Calculated properties

When orthorhombic AlGa4In2Sb7 (space group Imm2, No. 44) is calculated with r2SCAN, the harmonic average of the effective mass of holes over crystal directions is 0.078 m0.

We ran HSE06@PBE on monoclinic ordered Sb0.5P0.5As2Ga2 (space group Cm, No. 8) (remark: doubtful) and found that its calculated lowest direct band-gap energy E_dir is 1.026 eV.

We ran PET-MAD-S 1.6+D3(BJ) (machine-learned potential) on tetragonal ordered Ag3CrO4Br0.5Cl0.5 (space group P4mm, No. 99) (ε_[100] = -3%, uniaxial) and found that its volume per atom is 15.8 Å3/atom.

When rhombohedral Al2LaO6Y (space group R32, No. 155) (-0.75% isotropic strain within the (10-10) plane) is calculated with r2SCAN (remark: doubtful: the cells may differ in a second way, such as a distortion that only some of them made, so their differences needn't come from the stated change), the calculated bandgap is 4.73 eV.

When NiAs-type CrSb (space group P63/mmc) is calculated with WC, the net magnetic moment μ is 1.41 Bohr magnetons per atom.

In experiments on ClCu (P63mc), the volume is 21.25 Å³/atom (diffraction). When β-ClCu is calculated with GFN1-xTB (tight binding), the volume per atom is 20.9 Å3/atom.

We ran r2SCAN on trigonal MgSeSnTe (space group P3m1, No. 156) and found that its volume per atom is 33.8 Å3/atom.

We ran PBEsol on an isolated sheet of Ga3H2P3 (remark: doubtful) and found that its VBM depth below vacuum is 3.53 eV.